Simulation summary

MS2 gives CuAgSc2S3Te (Cm) (constrained to the CuAgAl2S3Te lattice) a harmonic mean of the directional hole effective masses of 0.876 m₀.
vdW-DF-cx gives AgZrPd2 (P63/mmc) a formation energy of -0.41 eV/atom.
r²SCAN predicts that SrMg2Cu2 (I4/mmm) has a formation energy of -0.05 eV/atom.
PBEsol predicts that Sc2AsTe (P63/mmc) has an elastic stiffness constant C33 of 140.9 GPa, an elastic stiffness constant C44 of 73.47 GPa, a ν_VRH of 0.234, a polycrystalline longitudinal elastic wave velocity v_l of 5.275 km s⁻¹, an aggregate shear-wave velocity V_S of 3.110 km s⁻¹ and a Debye temperature from elastic constants of 366.3 K.
HSE12s gives MgMnRu2 (R-3m) a DOS within ~0.4 eV of E_F of 0.499 states/eV per atom, a spin polarization near the Fermi level of -50.11 % and a maximum local spin moment of 4.420 μ_B.
HSE06 gives triiron silicide (Fm-3m) (uniaxial strain ε = -1.2% along [001]) a magnetic moment of 2.05 μB per atom. When unstrained Fe3Si (D0_3, Fm-3m) is measured, the saturation moment per atom is 1.15 μB (polycrystal, 300 K, MPMS magnetometry).
PET-OMat-S (machine-learned potential) gives MgY2Ni4Ge3 (P-4m2) a lowest optical-branch frequency at the BZ center (negative for an imaginary mode) of 68.04 1/cm.
MACE-MPA-0 (machine-learned potential) predicts that Ni2Cu4Al7Sn (Pm) has a Voigt–Reuss–Hill shear modulus of 36.61 GPa, an isotropic Young's modulus in the Voigt–Reuss–Hill (VRH) scheme of 97.84 GPa, a ν_VRH of 0.336, a polycrystalline longitudinal elastic wave velocity v_l of 5.179 km s⁻¹, an aggregate shear-wave velocity V_S of 2.572 km s⁻¹ and a Debye temperature from elastic constants of 352.0 K.
PET-OMat-S (machine-learned potential) predicts that Fe4ZnGa3 (R-3m) (uniaxial strain ε = -1.6% along [1-100]) has a strain energy per atom of -9.973 meV/atom and a uniaxial stress (tension positive) of 2.363 GPa.
LDA predicts that CaZnIn (C2/m) has a calculated E_g of 0.00 eV.
r²SCAN predicts that Sc3IrRhPb (I4/mmm) (I4/mmm chemical order, 80% hetero-pairs) has a formation energy of -0.89 eV/atom.
HSE06 predicts that HfAlNbN3 (P-3m1) (P-3m1 chemical order, 0% hetero-pairs) (remark: doubtful: it includes the strain energy of another functional's geometry) has an energy relative to the P3m1 ordering of -0.238 meV/atom.
HSE06 gives scheelite scandium vanadate ((001) plane strained biaxially by +1%, remaining dimensions unchanged) a calculated E_g of 4.06 eV. As measured, unstrained ScVO4 (I41/amd) has an optical gap of 3.49 eV (77 K, lowest band of the luminescence excitation spectrum).
r²SCAN predicts that Ge5Si8C (R3m) ((0001) plane strained biaxially by -3%, remaining dimensions unchanged) has a DOS within ~0.4 eV of E_F of 0.076 states/eV per atom, a strain energy per atom of 27.20 meV/atom and an average in-plane stress (tensile positive) of -7.781 GPa.
SCAN+rVV10 gives SiSb2Te4 (R3m) (R3m chemical order, 10% hetero-pairs) a DOS within ~0.4 eV of E_F of 0.375 states/eV per atom.
r²SCAN predicts that Sr2Au2Bi (Cmmm) has a formation energy of -0.89 eV/atom.
r²SCAN predicts that Ca2Pt2Zn (Immm) has a V/N of 20.9 Å3/atom.
LDA predicts that Ag6Pd2Sn3Sb (Pmm2) has a DOS within ~0.4 eV of E_F of 0.440 states/eV per atom.
MGGAC predicts that KPtH3 (P63/mmc) (constrained to the KPdH3 lattice) (remark: doubtful) has a DOS within ~0.2 eV of E_F of 0.085 states/eV per atom.
PBEsol gives YScSe (P4/nmm) a DOS within ~0.2 eV of E_F of 0.796 states/eV per atom, a Voigt–Reuss–Hill shear modulus of 48.77 GPa, an isotropic Young's modulus in the Voigt–Reuss–Hill (VRH) scheme of 121.7 GPa, an elastic stiffness constant C11 of 126.5 GPa, an elastic stiffness constant C12 of 73.36 GPa and an elastic stiffness constant C13 of 43.80 GPa.
AM05 gives Li3NbS2Se2 (Cc) (remark: doubtful: it includes the strain energy of another functional's geometry) a formation energy of -1.04 eV/atom.
WC predicts that ScInS2 (P63/mmc) has a harmonic mean of the directional hole effective masses of 0.287 m₀.
SevenNet-0 (machine-learned potential) gives Co2PtCu2 (R-3m) an elastic stiffness constant C44 of 44.95 GPa, a ν_VRH of 0.368, a polycrystalline longitudinal elastic wave velocity v_l of 4.704 km s⁻¹, an aggregate shear-wave velocity V_S of 2.148 km s⁻¹ and a Debye temperature from elastic constants of 310.9 K.
HSE06 gives Pt2AgAuGa4 (Pm) ((010) in-plane biaxial strain of -1%) a DOS within ~0.2 eV of E_F of 0.218 states/eV per atom, a strain energy per atom of 0.939 meV/atom and an average in-plane stress (tensile positive) of -0.987 GPa.
PBEsol predicts that TiMn4Mo5 (P4/mmm) has a V/N of 13.4 Å3/atom.
rev-vdW-DF2 predicts that SnPtS4 (C2/m) has an electron band mass of 0.58 m₀.
r²SCAN gives BaSr3Cd4Bi4S2 (Amm2) a unit-cell parameter a of 7.219 Å, a b lattice parameter of 7.222 Å, a lattice parameter c of 17.30 Å, a mass density of 6.443 g/cc, an average nearest-neighbor distance ⟨d_NN⟩ of 2.886 Å and a shortest Sr–X distance (X in the first shell) of 2.845 Å.
LDA gives Ca2HfBiO6 (C2/m) a DOS within ~0.2 eV of E_F of 0.295 states/eV per atom.
B3LYP predicts that BiAs2ScSe2Te4 (Pm) has a calculated E_g of 1.10 eV.
r²SCAN predicts that Ba2Sb3AsP2 (P1) has a formation energy of -0.67 eV/atom.
mBEEF gives Mo4CrMn3 (P4/mmm) (remark: doubtful) a magnetic moment of 0.60 μB per atom.
PBEsol predicts that Cu3SbTe4 (Pmm2) (atomic ordering with Amm2 symmetry) has a mass density of 6.259 g/cc, an average nearest-neighbor distance ⟨d_NN⟩ of 2.570 Å, a unit-cell parameter a of 4.231 Å, a b lattice parameter of 8.635 Å and a lattice parameter c of 5.976 Å.